- SrTiO₃(101) surface [#74], outermost layer O, subsurface Ti₂O₂, from the bulk band edges: r2SCAN VBM depth below vacuum 6.58 eV [experimental value: SrTiO3 (cubic perovskite, Pm-3m): ionisation energy = 7.5 eV ((001) face, photoelectron spectroscopy)]
- Cu₂GaCrO₄(101̄1) surface [#164], outermost layer half a plane of O, subsurface half a plane of CuO, half a plane of Cr, half a plane of CuO, half a plane of O and Ga, from the bulk band edges: r²SCAN+U VBM depth below vacuum 5.67 eV
- Rb₄P₂₁I(010) surface [#63], outermost layer half a plane of Rb, subsurface P, from the bulk band edges: r²SCAN+rVV10 VBM depth below vacuum 4.27 eV
- Ba₂SiP₂(010) surface [#14], outermost layer Ba, subsurface Ba and 2 P, from the bulk band edges: r²SCAN+rVV10 VBM depth below vacuum 2.26 eV
- PbSe₂(111) surface [#205], outermost layer half a plane of Pb, subsurface Se, from the bulk band edges: HSE06 VBM depth below vacuum 3.66 eV
- CsSO₃F(010) surface [#14], outermost layer half a plane of O, subsurface S, Cs, OF, OF, Cs, S and 4 O, from the bulk band edges: HSE06 VBM depth below vacuum 8.51 eV
- CaTa2O6 [C2/m], (010) surface, ending in CaTa2O6 over CaTa2O6, from the bulk band edges: HSE06 VBM depth below vacuum 7.84 eV
- AgCuIn₂Te₄(101) surface [#82], outermost layer Te, subsurface In, Te and In, from the bulk band edges: HSE06 VBM depth below vacuum 5.34 eV
- Ba3MgSb2O9 [P63/mmc], (10-10) surface, ending in Ba2O2 (out of Ba2Sb2O2) over 2 O, 2 Sb (out of Ba2Sb2O2) and 4 O, from the bulk band edges: r2SCAN VBM depth below vacuum 4.79 eV
- Mn₅O₈(110) surface [#12], outermost layer O, subsurface O and Mn, from the bulk band edges: r²SCAN+U VBM depth below vacuum 6.45 eV
- tetragonal BaMoO₄(101) surface, outermost layer Ba, subsurface O, from the bulk band edges: r2SCAN VBM depth below vacuum 5.92 eV
- MgCd2ZnSe4 [I-4], (110) surface, ending in Se over MgCd, from the bulk band edges: HSE06 VBM depth below vacuum 6.36 eV
- BaSrTi₂O₆(001) surface [#123], outermost layer TiO₂, subsurface SrO, from the bulk band edges: r2SCAN VBM depth below vacuum 6.62 eV
- orthorhombic BaGeO₃(001) surface, outermost layer O, subsurface Ba, from the bulk band edges: r2SCAN VBM depth below vacuum 5.78 eV
- CdZnO₂(110) surface [#33], outermost layer CdO, subsurface CdO, from the bulk band edges: r2SCAN VBM depth below vacuum 5.57 eV
- FeSnF₆(101) surface [#2], outermost layer F, subsurface 2 F, from the bulk band edges: r²SCAN+U VBM depth below vacuum 6.94 eV
- C₂₀H₁₂Cd₃N₁₄S₆(001) surface [#2], outermost layer S (out of NS), subsurface 2 H (out of H₂N), C, 2 C, N (out of H₂N), CN, H, N (out of NS) and Cd, from the bulk band edges: r²SCAN+rVV10 VBM depth below vacuum 6.54 eV
- YCu₂O₄(110) surface [#88], outermost layer O, subsurface Y, from the bulk band edges: HSE06 VBM depth below vacuum 6.24 eV
- Be₂SnGeP₄(001) surface [#82], outermost layer half a plane of P, subsurface BeSn, from the bulk band edges: r2SCAN VBM depth below vacuum 4.63 eV
- AgPtTeO₆(001) surface [#15], outermost layer Ag, subsurface 3 O, from the bulk band edges: r2SCAN VBM depth below vacuum 5.00 eV
- Co₃B₇O₁₃Cl(112̄0) surface [#161], outermost layer half a plane of O, subsurface B (out of B₂O₂), O, half a plane of Co₂O₂, half a plane of B, half a plane of Co₂O₂, O, BO₂ (out of B₂O₂), half a plane of O and 4 O, from the bulk band edges: r²SCAN+U VBM depth below vacuum 6.85 eV
- Bi₁₂SiO₂₀(100) surface [#197], outermost layer 2 O, subsurface Bi₂O₂, from the bulk band edges: r2SCAN VBM depth below vacuum 5.94 eV
- AgCuAl₂S₄(103) surface [#121], outermost layer half a plane of Ag, subsurface S, from the bulk band edges: HSE06 VBM depth below vacuum 6.03 eV
- scheelite-type YVO4 [I41/a], (112) surface, ending in O over O, from the bulk band edges: r2SCAN VBM depth below vacuum 7.60 eV
- Bi₂TiO₅(110) surface [#36], outermost layer Bi, subsurface O, from the bulk band edges: HSE06 VBM depth below vacuum 5.91 eV
- MgHgS₂(313̄) surface [#8], outermost layer MgHgS₂, subsurface MgHgS₂, from the bulk band edges: HSE06 VBM depth below vacuum 6.46 eV
- beta-Mg₂P₂O₇(110) surface, outermost layer 2 O, subsurface Mg, from the bulk band edges: HSE06 VBM depth below vacuum 8.62 eV
- Co2Sn3Te3 [R-3], (01-12) surface, ending in half a plane of Sn over 2 Te, from the bulk band edges: HSE06 VBM depth below vacuum 4.95 eV
- C₆H₁₅NO₈(101) surface [#4], outermost layer H (out of 3 H), subsurface HO, H, O, 2 H (out of 3 H) and N, from the bulk band edges: r²SCAN+rVV10 VBM depth below vacuum 6.99 eV
- BeSiSb₂(001) surface [#122], outermost layer half a plane of BeSi, subsurface 2 Sb, from the bulk band edges: r²SCAN+rVV10 VBM depth below vacuum 4.70 eV
- Sr2Ag2NiO2Se2 [I4/mmm], (001) surface, ending in half a plane of Ag over Se, from the bulk band edges: HSE06 VBM depth below vacuum 5.96 eV
- BaIn2Se4 [Fddd], (001) surface, ending in half a plane of Ba over Se, from the bulk band edges: HSE06 VBM depth below vacuum 4.74 eV